Simulation summary

Compound	Space group	Case	observed	Functional	Remark	Result
Ca2AgSc2Ge2O8(AsO4)	I41/acd	-	-	r2SCAN meta-GGA	-	net magnetic moment 0.00 μB/atom
As2Te2Se	No. 12	-	-	r2SCAN+D4	-	bulk modulus 23 GPa
LaErSc2O6	No. 26	-	-	r2SCAN meta-GGA	-	density 6.45 g/cm³; energy above competing phases 29 meV/atom
NiGe2SiO7	No. 1	-	-	GGA-PBEsol	-	largest atomic moment 1.55 μB; magnetisation 0.00 T; lead of parallel spins over the best other order -2 meV per magnetic atom
ordered Cd0.5Zn0.5SnSb2	No. 82	-	-	r2SCAN+rVV10 with the gap of HSE06, with independent particles	-	film's extinction coefficient k at 193 nm 2.29; film's refractive index n at 193 nm 0.97
TiSi2N4	No. 164	-	-	HSE06 hybrid DFT	-	calculated least direct gap 2.81 eV; density 3.49 g/cm³
CuScInS4	No. 74	-	-	r2SCAN+rVV10	the magnetic order is undecided	net magnetic moment 0.03 μB/atom
Ag2ZnGa	No. 25	-	-	G0W0@r2SCAN	-	lifetime of electrons at 2 eV by G0W0 15.8 fs; inelastic mean free path of electrons at 2 eV by G0W0 17.5 nm; inelastic mean free path of electrons at 5 eV by G0W0 4.2 nm; lifetime of holes at 2 eV by G0W0 13.0 fs; inelastic mean free path of holes at 2 eV by G0W0 13.0 nm
half-Heusler yttrium platinum antimonide	-	-	-	r2SCAN meta-GGA	-	formation energy -1.36 eV/atom
NaLiMgAlBTe5	No. 20	-	-	B3LYP	-	electronic permittivity 5.54; lowest optical vibration at Γ 35 cm⁻¹; highest vibration at Γ, with the longitudinal shift 509 cm⁻¹
Ba2MgTe3	No. 62	-	-	r2SCAN meta-GGA	-	volume 38.0 Å³/atom
ordered KGa0.75Al0.25O2	No. 29	-	-	r2SCAN meta-GGA	-	formation energy -2.23 eV/atom
Nd5Bi3	No. 193	(0001) slab	-	r2SCAN+rVV10	-	surface energy 1.03 J/m2
ReRuOsB6	No. 40	-	-	HSE06 hybrid DFT	-	volume 8.8 Å³/atom
Cu9Zn7Ga2	No. 162	(11-20) slab	-	r2SCAN meta-GGA	-	work function 4.41 eV
LuBN2	No. 4	(1 0 0) slab	-	r2SCAN meta-GGA	-	ionization energy 5.74 eV
Nb4C3	No. 166	-	-	r2SCAN meta-GGA	-	volume 12.5 Å³/atom
reidite (ZrSiO4)	I41/a	-	-	r2SCAN meta-GGA	-	net magnetic moment 0.00 μB/atom
Mg2CdO3	P-3m1	-	-	r2SCAN meta-GGA	-	bulk modulus 158 GPa
AlSi4C4N	No. 31	spin-paired calculation	-	r2SCAN+rVV10	-	volume 10.3 Å³/atom
ZnW6O12	R-3	-	-	HSE06 hybrid DFT	-	calculated band gap 2.09 eV
MgI2 (magnesium iodide)	No. 136	-	MgI2 (P-3m1): density 4.4 g/cm³	HSE06 hybrid DFT	-	calculated least direct gap 3.17 eV; calculated band gap with spin-orbit coupling 3.06 eV; density 4.36 g/cm³; energy above competing phases 81 meV/atom
Pb4Sn2NbAsO13	No. 5	-	-	r2SCANh	-	volume 13.6 Å³/atom
Ti6OsTe2	P-62m	-	-	r2SCAN+rVV10	-	formation energy -0.48 eV/atom
AsSF	P212121	(013) surface	-	r2SCAN+rVV10	-	surface energy 0.28 J/m2
Zn2InOF5	No. 31	-	-	r2SCAN+rVV10, averaged at 300 K	-	mean hole mass 10.82 mₑ
β-silicon nitride	No. 176	temperature: 300	thermal conductivity 69 W/(m K) (in the basal plane, 300 K)	r2SCAN meta-GGA	-	lattice thermal conductivity in its best direction at 300 K by the Boltzmann equation in r2SCAN 318.51 W/(m K); mean lattice thermal conductivity with one isotope of each element at 300 K by the Boltzmann equation in r2SCAN 204.62 W/(m K); share of the heat-carrying phonons' scattering that is by four-phonon collisions at 300 K by the Boltzmann equation in r2SCAN 1.8 %; free path beyond which half of the heat is carried at 300 K by the Boltzmann equation in r2SCAN 234.7 nm; lattice thermal conductivity along a at 300 K by the Boltzmann equation in r2SCAN 132.48 W/(m K); lattice thermal conductivity along b at 300 K by the Boltzmann equation in r2SCAN 132.48 W/(m K)
Nb2WO3	P4/mmm	-	-	r2SCAN meta-GGA	-	shear modulus 146 GPa; Young's modulus 372 GPa
Zr6InSb	No. 200	(2 1 1) slab	-	r2SCAN meta-GGA	-	work function 3.58 eV
K2Pt2Ge	No. 20	-	-	r2SCAN meta-GGA	-	volume 24.7 Å³/atom
CaIn4Se7	C2	-	-	r2SCAN meta-GGA	-	formation energy -0.91 eV/atom
Sc4HO3	Pm-3m	-	-	r2SCAN meta-GGA	-	largest atomic moment 0.15 μB; magnetisation 0.15 T; size of the spin polarisation at Fermi level 28 %; lead of parallel spins over the best other order 10 meV per magnetic atom